tetragonal ReLa2O5 (No. 87) was studied in r²SCAN, where its bulk modulus equals 145 GPa. Within r²SCAN, ZrTi4N2 (R-3m) is found to have an enthalpy of formation of -1.16 eV atom⁻¹. monoclinic Sn2SiS6 (No. 15) was studied in r²SCAN+rVV10, where its net magnetic moment μ equals 0.00 Bohr magnetons per atom. Within r²SCAN+rVV10, t-hafnium oxide is found to have an elastic shear modulus of 74 GPa and a modulus of elasticity of 199 GPa. In the lab, HfO2 (P21/c) shows a shear modulus of 109.2 GPa (powder, sonic resonance at room temperature) and a Young's modulus of 283.6 GPa (powder, sonic resonance at room temperature). Within r²SCAN, SrIn2O4 (Pnma) is found to have an enthalpy of formation of -2.24 eV atom⁻¹. Within rev-vdW-DF2, orthorhombic HfAs (No. 63) is found to have a net magnetic moment μ of 0.00 Bohr magnetons per atom. the monoclinic Ga2Ag2TeS3(101) surface (No. 5) was studied in r²SCAN+rVV10 (remark: perhaps lowered by a distortion), where its surface energy γ equals 0.55 J/m2. monoclinic NdNbO4 (neodymium niobate) (No. 15) (temperature: 300, grain: 20) was studied in Boltzmann equation in PET-OMat, on a structure that the potential relaxed and DFT didn't, where its isotropic average of the lattice thermal conductivity κl at room temperature from MLP-based BTE calculations equals 3.69 W/(m K), its κL along the highest-κL direction (BTE, MLIP, 300 K) equals 4.13 W/(m K), its lattice thermal conductivity along the least conductive direction at room temperature (BTE, machine-learned potential) equals 2.81 W/(m K), its MLIP-based Boltzmann-transport lattice thermal conductivity anisotropy (highest/lowest direction) at room temperature equals 1.47, its mean lattice contribution to the thermal conductivity at room temperature with all elements monoisotopic (Boltzmann equation, machine-learnt potential) equals 3.70 W/(m K) and its mean relative phonon linewidth at room temperature (BTE, machine-learning potential) equals 2.68 %. In3GaP4 (P-43m) was studied in r²SCAN+rVV10, where its mass per unit volume equals 4.64 g/cm3, its decomposition energy (negative if stable) equals 18 meV atom⁻¹ and its crystal binding energy relative to isolated atoms equals 3.52 eV atom⁻¹. Within r²SCAN with independent particles and HSE06's gap, where absorption reaches 1 per μm, chalcopyrite ZnGeP2 (I-42d) (remark: by direct transitions alone, 0.41 eV above the indirect gap) is found to have a threshold energy hν for an absorption coefficient of 1 per micron of 2.34 eV. Within r²SCAN, tetragonal CaGeN (No. 129) is found to have a modulus of elasticity of 141 GPa. Within r²SCAN, orthorhombic FeCsSiO4 (No. 33) is found to have a mass per unit volume of 3.84 g/cm3, a decomposition energy (negative if stable) of -27 meV atom⁻¹ and a crystal binding energy relative to isolated atoms of 5.44 eV atom⁻¹. Within r²SCAN, orthorhombic LaBa2O3 (No. 71) is found to have a minimum over directions of the phonon-limited resistivity ρ at room temperature (r2SCAN, with SOC correction if any) of 29.83 μΩ·cm. hexagonal Nb3FeS6 (No. 182) was studied in r²SCAN, where its bulk modulus equals 83 GPa. Zr3S4 (Cmmm) was studied in r²SCAN, where its elastic shear modulus equals 52 GPa and its modulus of elasticity equals 133 GPa. rhombohedral RhPdO2 (No. 166) (temperature: 300, mass of: O, mass: 48.0) was studied in Boltzmann equation in r²SCAN, with O's mass set to 48, where its average phonon linewidth-to-frequency ratio at room temperature from the r2SCAN Boltzmann transport equation with the mass of one element modified equals 0.46 %, its relative coherence contribution to the lattice thermal conductivity at room temperature (BTE, r2SCAN, one element's mass changed) equals 0.16 %, its four-phonon contribution to the total scattering rate of heat-carrying phonons at room temperature with one element's mass modified (BTE, r2SCAN) equals 12.6 % and its phonon MFP at 50% κL accumulation at room temperature from the r2SCAN BTE with the atomic mass of one element modified equals 89.9 nm.